DFT results

Formula & Symmetry & Case & experimental value & Method & Remark & Calculated band gap [eV] \\
\hline
Al$_{2}$InRh$_{8}$Sc$_{4}$Tl & I4/mmm & - & - & DFT-HSE06 & - & 0.00 \\
TiSbTe & Immm & - & - & DFT-HSE06 & - & 0.00 \\
Ni$_{5}$Si$_{2}$ & Cccm & (110) surface, thickness t = 10.0 Å & - & HSE03 & - & 0.00 \\
lacunar spinel V4GaSe8 & F-43m & (001) surface, 10.0 Å film & bulk V4GaSe8 (cubic lacunar spinel, F-43m): band gap = 0.17 eV (single crystal, 300 K, infrared reflectivity) & HISS & doubtful: the cells may differ in a second way, such as a distortion that only some of them made, so their differences needn't come from the stated change & 1.35 \\
KO$_{2}$Tl & R$\bar{3}$m & (11$\bar{2}$0) surface, thickness t = 6.9 Å & - & DFT (LDA) & - & 1.51 \\
MnTiW$_{2}$ & P4/nmm & (100) surface, thickness t = 8.6 Å & - & vdW-DF-C09 & - & 0.00 \\
ordered AlIn$_{1.5}$Ga$_{0.5}$NAs$_{2}$ & Cm & - & - & DFT-HSE06 & - & 0.00 \\
montroydite (mercury monoxide) & Pnma & - & band gap = 1.9 eV (powder) & HSE06+D3(BJ) & - & 2.24 \\